Calculations on Bi<sub>2</sub>STeH<sub>2</sub> (P-3m1) with WC yield a volume per atom of 19.2 Å^3/atom.

With DFT-r2SCAN, we obtain for AlZnRh<sub>4</sub>Sc<sub>2</sub> (R-3m) a volume per atom of 14.8 Å^3/atom.

With PET-OMat-S (machine-learned potential), we obtain for FeRuCaP<sub>2</sub> (I-4m2) a volume per atom of 15.4 Å^3/atom.

Calculations on GeSi<sub>5</sub> (P-3m1) (+1% uniaxial strain along [0001]) with Tersoff (force field) yield a volume per atom of 20.6 Å^3/atom.

With DFT-r2SCAN, we obtain for AgLiKF<sub>6</sub> (P-31c) a volume per atom of 15.3 Å^3/atom.

With DFT-PBEsol, we obtain for NiPdPt<sub>2</sub>Co<sub>2</sub> (P4mm) (+0.75% biaxial strain in the (001) plane) a volume per atom of 12.9 Å^3/atom.

With DFT-PBEsol, we obtain for Hf<sub>2</sub>PbSrO<sub>6</sub> (Pmma) (Pmma order with 33% unlike pairs) a volume per atom of 13.6 Å^3/atom.

Calculations on MgCa<sub>4</sub>Te<sub>4</sub>S (Immm) with DFT-HSE06 yield a volume per atom of 29.5 Å^3/atom.

Calculations on CuPd (R-3m) (at 6 GPa) with DFT-r2SCAN yield a volume per atom of 13.0 Å^3/atom. When CuPd (Pm-3m) at ambient pressure is measured, the volume is 13.34 Å³/atom (diffraction).

Calculations on Sn<sub>5</sub>S<sub>2</sub>SeTe<sub>2</sub> (R-3m) (at 6 GPa) with SevenNet-0 (machine-learned potential) yield a volume per atom of 25.4 Å^3/atom.

Calculations on CsClF<sub>6</sub> (R-3m) with DFT-HSE06 yield a volume per atom of 18.8 Å^3/atom.

With rev-vdW-DF2, we obtain for Cu2WCl6 (R3) a volume per atom of 21.7 Å^3/atom.

With optPBE-vdW, we obtain for W<sub>3</sub>Se<sub>4</sub>STe (Cm) a volume per atom of 22.2 Å^3/atom.

With DFT-r2SCAN, we obtain for Ir<sub>4</sub>La<sub>2</sub>Mg<sub>3</sub>Ca (C222) a volume per atom of 21.6 Å^3/atom.

With DFT-PBEsol, we obtain for MoCs<sub>3</sub>O<sub>3</sub>H<sub>3</sub> (R3) a volume per atom of 19.7 Å^3/atom.

Calculations on WSrBa<sub>2</sub>O<sub>6</sub> (C2/m) (+0.75% biaxial strain in the (010) plane) with DFT-r2SCAN yield a volume per atom of 16.1 Å^3/atom.